PBEsol predicts that CaPdN (P42/mmc) has a density of states within about 0.2 eV of the Fermi level of 0.430 states/eV per atom, a Drude plasma energy (mean over directions) of 4.352 eV, a Drude plasma energy (in the basal plane) of 5.266 eV, a resistivity times mean free path, ρλ (mean over directions) of 14.09 10⁻¹⁶ Ω m² and a resistivity times mean free path, ρλ (in the basal plane) of 9.578 10⁻¹⁶ Ω m².
r2SCAN gives the Pt-Cu compound PtCu2 (C2/m, #12) a volume of 13 Å³/atom.
HSE06 predicts that hexagonal zinc telluride (P6_3mc, #186) (shear strain of +2.4% between the [11-20] and [0001] directions) has a computed smallest direct gap of 2.243 eV. When ZnTe (P63mc) is measured, the band gap is 2.3 eV (nanostructure, micro-photoluminescence of single nanowires at room temperature).
LDA predicts that potassium scandium hydride (K2ScH5) (P4/mmm, #123) (remark: without LO-TO splitting) has a highest zone-center phonon frequency of 1749 cm-1.
r2SCAN predicts that BiHgRbBr3Cl3 (P1, #1) has a computed band gap of 3.1 eV.
PBEsol gives K2SBr6 (Fm-3m, #225) a mean electronic relative permittivity of 5.353, a long-wavelength refractive index (mean over directions) of 2.314 and a birefringence (extraordinary less ordinary index) of 0.000.
r2SCAN gives CdSnGeZnSe4 (Pm) a mean electron effective mass of 0.29 m_e.
r2SCAN gives ordered Mg0.5Cd0.25Hg0.25Se (I-4, #82) a volume of 28 Å³/atom.
PBEsol gives tetragonal hafnium(IV) oxide a mean lattice thermal conductivity at 300 K of 4.596 W/(m K), a lattice thermal conductivity across the c axis at 300 K of 4.940 W/(m K), a lattice thermal conductivity along the c axis at 300 K of 3.909 W/(m K) and a mean lattice thermal conductivity at 300 K with a single isotope of each element of 4.600 W/(m K). Experiment gives HfO2 (monoclinic, P21/c) a thermal conductivity of 1.14 W/(m K). Experiment gives HfO2 (phase not stated) a thermal conductivity of 1.7 W/(m K).
LDA predicts that the Cr-Rh compound CrRh2 (C2/m, #12) has a net magnetic moment of 0.0 μB/atom.
TM gives the Pt-Sn compound Pt4Sn (I4/m, #87) a volume of 16 Å³/atom.
r2SCAN gives BaCa2P2 (P-3m1) a lowest optical phonon at the zone centre (negative if imaginary) of 84.05 cm⁻¹, a mean electronic relative permittivity of 6.079 and a long-wavelength refractive index (mean over directions) of 2.466.